Computed values

| Compound | Space group | System | Functional | Volume [Å³/atom] | experiment |
|---|---|---|---|---|---|
| YBa2Ag3O6 | P4/mmm | at 12 GPa | MACE-MPA-0 (machine-learned potential) | 15.7 | - |
| IrSeF | P3m1 | - | rev-vdW-DF2 | 16.7 | - |
| titanium monosulfide | P-6m2 | P = 4 GPa | HSE | 14.1 | TiS (R-3m) at ambient pressure: volume = 14.86 Å³/atom (diffraction) |
| C1 O1 Se1 | R3m | (10-10)-plane biaxial strain: +4.5% | SevenNet-l3i5+D3(BJ) (machine-learned potential) | 28.2 | - |
| C12H10AgN12 | P-1 | - | r2SCAN+D3(BJ) | 11.1 | - |
| Ge1 Hf1 Mg2 O6 | R3 | R3 chemical order, 54% hetero-pairs | GGA-PBEsol | 10.4 | - |
| UCd2O5 | C2/c | - | PET-MAD-S 1.6 (machine-learned potential) | 14.6 | - |
| ordered Ga0.5Al0.5P0.25As0.75 | P3m1 | - | HSE | 22.3 | - |
| Ge2 La1 Ta2 | I4/mmm | - | GGA-PBEsol | 20.1 | - |
| Co1 Pt3 Si4 Sr2 | P-4m2 | - | PET-OMat-S (machine-learned potential) | 18.1 | - |
| Al2 B2 N1 P3 | P3m1 | - | GGA-PBEsol | 13.2 | - |
| Mn1 Pt1 Te1 | R3m | -0.5% axial strain in the [1-100] direction | PET-OMat-S (machine-learned potential) | 21.3 | - |